First-principles data

r2SCAN+D3(BJ) predicts that AsB$_{3}$Ga$_{2}$N$_{4}$ (Imm2) has a density of states within about 0.2 eV of the Fermi energy of 0.122 states/eV per atom.

r2SCAN meta-GGA gives Co$_{2}$NiRu (Cm) ((010) biaxial strain, ε$_{∥}$ = +4.5%, ε$_{⊥}$ = 0) a density of states within about 0.2 eV of the Fermi energy of 1.091 states/eV per atom, a ⟨v$_{F}$⟩ of 2.663 10⁵ m/s, an electron spin polarization in an energy window around E$_{F}$ of -48.87 % and a largest on-site spin moment of 2.029 Bohr magnetons.

PET-MAD-S 1.6+D3(BJ) (machine-learned potential) predicts that C$_{23}$H$_{25}$NO$_{4}$ (P$\bar{1}$) has a lowest ω$_{opt}$(Γ) (< 0 if imaginary) of 39.31 cm⁻¹.

DFT-LDA predicts that CO$_{2}$ (R$\bar{3}$m) has an elastic stiffness c13 of 2.50 GPa, an elastic stiffness c33 of 42.06 GPa, an elastic stiffness c44 of 4.63 GPa and a Poisson's ratio (Hill) of 0.294. In the lab, CO2 (Pa-3) shows a Poisson's ratio of 0.26 (80 K).

r2SCAN meta-GGA predicts that MgSe$_{5}$Te$_{2}$Zn$_{6}$ (R3m) ((0001) biaxial strain, ε = +1.6%) has a lattice parameter along the a axis of 4.187 Å, a cell length c of 70.39 Å, a D$_{calc}$ of 4.973 g/cm³, a mean nearest-neighbour distance of 2.505 Å, a shortest Te nearest-neighbour distance of 2.600 Å and a longest Te–neighbour distance in the first coordination sphere of 2.694 Å.

PBEsol+SOC predicts that CoPd5 (R32) has a magnetic moment per atom of 0.63 μ_B/atom.

r2SCAN meta-GGA gives delafossite CuGaO2 (R-3m) (+0.75% uniaxial strain along [11-20]) (remark: doubtful) a directional harmonic mean hole mass ⟨1/m$_{h}$*⟩⁻¹ of 1.677 m_0.

r2SCAN meta-GGA predicts that CuInMg$_{2}$Se$_{4}$ (P1) (P1 ordering, 50% unlike pairs) has a volume per atom of 25.4 Å^3/atom.